DFT (PBEsol) run on TiTe (space group F-43m) finished: atomic volume = 31 Å³ per atom [expt.: TiTe (P63/mmc): volume = 20.34 Å³/atom (diffraction)]
DFT (PBE) run on In2ScGaO6 (space group P-6m2), at the lattice parameters of In2ScAlO6 finished: theoretical bandgap = 2.1 eV
DFT (PBE) run on TlBr, sheet finished: electron affinity (EA) = 2.4 eV
PBEsol+D3(BJ) run on ordered In0.5Ga0.5As (space group P3m1) (remark: without LO-TO splitting) finished: highest optical phonon frequency at Γ = 259 cm-1
PET-OMat-S (machine-learned potential) run on hexagonal close-packed Y finished: lowest optical phonon frequency at Γ (imaginary shown as negative) = 76.59 cm-1
PBEsol+D3(BJ) run on HgCdSeTe (space group Pmm2), (010) in-plane biaxial strain of -3% finished: atomic volume = 30 Å³ per atom
DFT-LDA run on CsPbBrCl2 perovskite (space group P4/mmm) finished: hole conductivity effective mass (directional harmonic mean) = 0.127 m_e
revPBE run on Ruddlesden-Popper Sr2ZrO4 (space group I4/mmm) finished: theoretical min. direct gap = 3.378 eV
DFT (PBE) run on tetragonal perovskite PbTiO3 finished: a = 3.837 angstrom, c lattice constant = 4.751 angstrom, calculated density = 7.194 g/cm3, average nearest-neighbor distance = 1.990 angstrom, shortest Ti–X distance (X in the first shell) = 1.744 angstrom, distance from titanium to the furthest atom in its first coordination sphere = 1.744 angstrom [expt.: a = 3.904, c = 4.152 Å (tetragonal perovskite, 300 K), density = 7.82 g/cm³ (macedonite, tetragonal, natural mineral)]
DFT (PBE) run on CaY6Li (space group P-6m2) finished: calculated density = 3.730 g/cm3, average nearest-neighbor distance = 3.540 angstrom, a = 7.216 angstrom, c lattice constant = 5.730 angstrom, mean Li-site bond distance (CN = 12) = 3.577 angstrom
r2SCANh run on Pb2ZrTiO6 (space group P4/mmm) finished: theoretical min. direct gap = 2.688 eV
DFT (PBE) run on Y3AlO6 (space group R3) finished: calculated density = 5.032 g/cm3, average nearest-neighbor distance = 2.054 angstrom, a = 5.560 angstrom, c lattice constant = 14.41 angstrom, mean Al-site bond distance (CN = 6) = 1.988 angstrom
DFT (PBEsol) run on Mg2SiO4 (space group Fd-3m) finished: atomic volume = 9 Å³ per atom [expt.: volume = 9.36 Å³/atom (diffraction)]
rSCAN run on B1 MgO, +3% strain along [111], no Poisson relaxation finished: hole conductivity effective mass (directional harmonic mean) = 0.871 m_e
DFT (PBEsol) run on Ta3V7Si6 (space group P-62m) finished: electronic density of states near the Fermi level (within about 0.4 eV) = 0.761 states/eV per atom
DFT (PBEsol) run on α-cristobalite SiO2 (space group P41212), +2% strain along [110], no Poisson relaxation finished: hole conductivity effective mass (directional harmonic mean) = 1.691 m_e, strain energy = 0.665 meV/atom, uniaxial normal stress (compression negative) = 1.100 GPa
DFT-LDA run on ordered GeS0.5Se0.5, nanosheet, +2% equibiaxial in-plane strain finished: strain energy = 6.546 meV/atom, average in-plane stress (tensile positive) = 1.323 N/m
DFT (PBE) run on GeSiN2O (space group Cm), uniaxial [100] strain of -0.5% finished: strain energy = 0.228 meV/atom, uniaxial normal stress (compression negative) = -0.897 GPa
TPSS run on RuFe3Sn4 (space group R3) finished: theoretical bandgap = 0.0 eV
RPBE run on NbMo3S8 (space group P-6m2) (remark: doubtful) finished: electronic density of states near the Fermi level (within about 0.4 eV) = 0.186 states/eV per atom
PET-OMat-S (machine-learned potential) run on NbFeSb (space group F-43m), +4.5% uniaxial strain along [001] finished: atomic volume = 18 Å³ per atom
LDA+SOC run on half-Heusler TaRuSb finished: atomic volume = 19 Å³ per atom
PET-MAD-S 1.6 (machine-learned potential) run on CaSnH4 (space group P-6m2) (remark: doubtful: it relaxed to a cell whose proportions differ from the given one's by over 8%; without LO-TO splitting) finished: highest optical phonon frequency at Γ = 1164 cm-1
DFT (PBEsol) run on Fe3Co2Mn (space group P-3m1), +1.5% biaxial strain in the (0001) plane finished: magnetization M = 2.1 μB per atom